First-principles data

RuNiGeSi in P4mm / PBE / atomic volume: 13 A^3/atom
rhombohedral InAg₃O₂ in R-3m, at 7.5 GPa / PBE / atomic volume: 18 A^3/atom
tetragonal Ca₂YCr₃O₈ in P4/mmm / PBE+U / atomic volume: 12 A^3/atom
cubic Sr₇CaTi₈O₂₄ in Pm-3m, -0.5% biaxial strain in the (111) plane / PBE / atomic volume: 12 A^3/atom
monoclinic ordered Hf₀.₅Zr₀.₅O₂ in Pc, -2% biaxial strain in the (100) plane / PBEsol / atomic volume: 11 A^3/atom
trigonal Sn₃Si₅C₄Ge₄ in P3m1, at 10 GPa / r²SCAN / atomic volume: 16 A^3/atom
LaMgSi in I41md / MACE-MPA-0 (machine-learned potential) / atomic volume: 25 A^3/atom
orthorhombic GaAlAsSb in Pmm2, -3% biaxial strain in the (001) plane / PBEsol / atomic volume: 25 A^3/atom
hexagonal HfO₂ in P6₂22 / PBE / atomic volume: 24 A^3/atom [measured: HfO2 (P21/c): volume 11.53 Å³/atom (diffraction)]
tetragonal Tl₂Ge₂Cl₃Br₃ in P-4m2 / PET-OMAD-S (machine-learned potential) / atomic volume: 29 A^3/atom
rhombohedral AlCu in R-3m / EAM (force field) (remark: doubtful: it relaxed to a cell whose proportions differ from the given one's by over 8%) / atomic volume: 14 A^3/atom [measured: AlCu (C2/m): volume 14.03 Å³/atom (diffraction)]
cubic Ba₂ZrTiO₆ in Fm-3m, +0.5% uniaxial strain along [110] / PET-OMat-S+D3(BJ) (machine-learned potential) / atomic volume: 14 A^3/atom
LiPtIn2 in Fm-3m / PBE / atomic volume: 18 A^3/atom
trigonal B₂NP in P3m1 / r²SCAN / atomic volume: 9 A^3/atom
tetragonal LiCuIn₂S₄ in I-4 / PBE / atomic volume: 23 A^3/atom
monoclinic ordered Ta₀.₄Nb₀.₆C in C2/m / r²SCAN / atomic volume: 11 A^3/atom